Calculated properties

At the r²SCAN+rVV10 level, RbTlCdSe3 (C2/c) shows a mean atomic volume of 32 Å³/atom.
According to r²SCAN+rVV10, Tl3TaSe4 (I-43m) has an E_f of -0.7 eV/atom.
According to G0W0 from HSE06, with spin-orbit coupling where it matters, averaged at 300 K, over all directions, PbSn2PoTe2 (I4/mmm) (start: HSE06, carriers: electrons) has an average electron effective mass (G0W0) of 0.17 mₑ.
At the r2SCAN level, ScHf2Ir2PtSnBiTe (Cm) shows a net magnetization of 0.0 μB per atom.
At the r2SCAN level, Sc5Co2 (C2/c) shows an intrinsic resistivity at 300 K of 358 μΩ-cm.
At the isotropic Eliashberg theory in r²SCAN level, Ti3NbN4 (P3m1) shows an isotropic Eliashberg T_c of 8.8 K.
At the r²SCAN+U level, SrBiFeTiO6 (R3) shows an E_f of -2.5 eV/atom.
At the r2SCAN level, K3Na3Sc2In4O12 (C2/m) shows a mean atomic volume of 13 Å³/atom.
At the AMSET without the carriers' screening of phonons (r²SCAN's bands fitted to HSE06's, with spin-orbit coupling) level, Ba2SiSb4 (I-42d) (temperature: 300, bands: hse06, carriers: holes, doping: 19) shows a Seebeck coefficient calculated with AMSET at 300 K and a hole concentration of 10¹⁹ cm⁻³ of 350 μV K⁻¹, a maximum p-type power factor at 300 K from AMSET of 9.5 μW/(cm K²), an AMSET best-axis power factor S²σ at optimal hole doping at 300 K of 11.7 μW/(cm K²), a best-to-worst-axis S²σ ratio at 300 K from AMSET, at the hole concentration that maximises the best-axis S²σ of 2.3 and a figure of merit zT at 300 K and optimal hole doping, using an assumed value of κ_l of 0.23.
At the r²SCAN+U level, Fe2TiO5 (Cmc21) (remark: without LO-TO splitting) shows an ω_max(Γ) of 752 cm^-1.
According to r2SCAN, La2LuV3O12 (C2/c) has a mass per unit volume of 5.79 g/cm³, an energy relative to competing phases of 33 meV atom⁻¹ and an E_coh of 6.59 eV/atom.
According to r²SCAN+U, NiCr2O7 (P-1) has a shear modulus G of 20 GPa and an elastic modulus (E) of 40 GPa.
At the r²SCAN+U+rVV10 level, LiCuO2 (R-3m) shows a bulk modulus B_0 of 138 GPa.
According to r²SCAN+rVV10, Th3P4-type Th3As4 has a bulk modulus B_0 of 104 GPa.
At the r²SCAN+rVV10 level, the (001) surface of CsAsS (C2/m) shows an E_surf of 0.2 J m⁻².
At the r2SCAN level, RbAuAl2Te4 (I41/acd) shows a net magnetization of 0.0 μB per atom.
At the Ziman's formula (on r²SCAN's electron-phonon coupling, with PBEsol's spin-orbit correction) level, TaAlSi (Fdd2) (spin-orbit: if heavy) shows a (1/ρ)(dρ/dT) of the phonon-limited resistivity at 300 K in r2SCAN with any SOC correction of 0.381 % per K.
At the r2SCAN level, Cs2GeH3 (P3m1) shows an optical transmission window width above the lowest-energy plasmon of 1.94 eV, an energy width of the hyperbolic regime of 0.48 eV, a chroma √(a*² + b*²) of 1, a color coordinate L* of 17, an a* value of 1 and a b* value of 1.
According to r2SCAN, PdPt2S3 (Pmmm) has a shear modulus G of 30 GPa and an elastic modulus (E) of 85 GPa.
At the r2SCAN level, rock-salt SnAs shows a mean atomic volume of 24 Å³/atom.
According to r2SCAN, HfNb5Mo4 (R-3m) has an E_f of -0.1 eV/atom.
According to PBEsol, TiOs2Be (Fm-3m) has a shear modulus G of 82 GPa and an elastic modulus (E) of 221 GPa.
According to HSE06, KMgAs (P4/nmm) has a calculated minimum direct energy gap of 2.00 eV.
At the HSE06 level, PbSnGeTe3 (P3m1) shows a calculated VBM–CBM gap of 0.7 eV.
At the r2SCAN level, the (001) Pt2InSbSe2 surface (P21) shows an E_surf of 0.5 J m⁻².
According to r2SCAN, W3O8 (Pbam) has a mass per unit volume of 8.18 g/cm³, an energy relative to competing phases of 23 meV atom⁻¹, an E_coh of 6.50 eV/atom and a N(E_F) of 0.17 per eV per atom.
According to r2SCAN, LiZnBS3 (Cc) has a mean atomic volume of 18 Å³/atom.
At the PBEsol level, SrPt3Si (P4mm) shows a shear modulus G of 62 GPa and an elastic modulus (E) of 163 GPa.
According to HSE06, BiCu2O2(PO4) (Pnma) has a mean atomic volume of 12 Å³/atom. In experiments on it, the volume is 11.86 Å³/atom (diffraction).
At the Meep, on r²SCAN+rVV10 with the gap of HSE06 level, V3SbO10 (Pc) shows an ER of the wire-grid polarizer (WGP) at 248 nm of 32.2 dB and a wire-grid transmission for the passed polarisation at 248 nm of 45 %.
At the r²SCAN+U level, Ag2NiSnO4 (P2/m) shows a mean atomic volume of 13 Å³/atom.
At the r2SCAN level, Na2LiTaNb2O6 (R3m) shows an E_f of -2.5 eV/atom.